Simulation summary

With DFT-r2SCAN, we obtain for TlOsF6 (R-3) a heat of formation of -2.11 eV atom⁻¹.
With DFT-r2SCAN, we obtain for ScV2B4C (P63/mmc) (treated as non-magnetic) a heat of formation of -0.77 eV atom⁻¹.
Calculations on MnO (I-4m2) with DFT-r2SCAN yield a heat of formation of -1.91 eV atom⁻¹. Experimentally, MnO (cubic, Fm-3m) has a formation enthalpy of -385.1 kJ/mol (298 K).
Calculations on TeOF2 (P21) with r2SCAN+rVV10 yield a heat of formation of -1.87 eV atom⁻¹.
With DFT-PBE, we obtain for TmOCl (P4/nmm) a heat of formation of -3.10 eV atom⁻¹. When TmOCl (R-3m) is measured, the formation enthalpy is -994.6 kJ/mol (powder, 298 K, oxide melt drop solution calorimetry).
Calculations on BeAs2O6 (I-42m) with DFT-r2SCAN yield a heat of formation of -1.61 eV atom⁻¹.
Calculations on ThTi2Si2C (Pmma) with DFT-r2SCAN yield a heat of formation of -0.78 eV atom⁻¹.
With DFT-r2SCAN, we obtain for Nb5N6 (P63/mcm) a heat of formation of -1.28 eV atom⁻¹.
Calculations on MgAl2H8 (P1) with vdW-DF-cx yield a heat of formation of -0.03 eV atom⁻¹. Measurements on MgAl2H8 (P-3m1) find a formation enthalpy of -70.6 kJ/mol (at 298.15 K).
Calculations on KCN (P21/m) with DFT-r2SCAN yield a heat of formation of -0.35 eV atom⁻¹. Experimentally, KCN (Fm-3m) has a formation enthalpy of -113 kJ/mol (298 K).
Calculations on Eu2NBr (R-3m) with DFT-r2SCAN yield a heat of formation of -1.61 eV atom⁻¹.
Calculations on ReCoBe4 (F-43m) with DFT-PBE yield a heat of formation of -0.19 eV atom⁻¹.
With r2SCAN+rVV10, we obtain for ordered Ba0.5Sr0.5Cl2 (Pmn21) a heat of formation of -2.97 eV atom⁻¹.
With r2SCAN+rVV10, we obtain for LaSbTe (P4/nmm) a heat of formation of -1.48 eV atom⁻¹.
Calculations on Cs5Au3O2 (Pbam) with r2SCAN+rVV10 yield a heat of formation of -0.83 eV atom⁻¹.
With DFT-r2SCAN, we obtain for ZrPtBe2 (Cmcm) (treated as non-magnetic) a heat of formation of -0.62 eV atom⁻¹.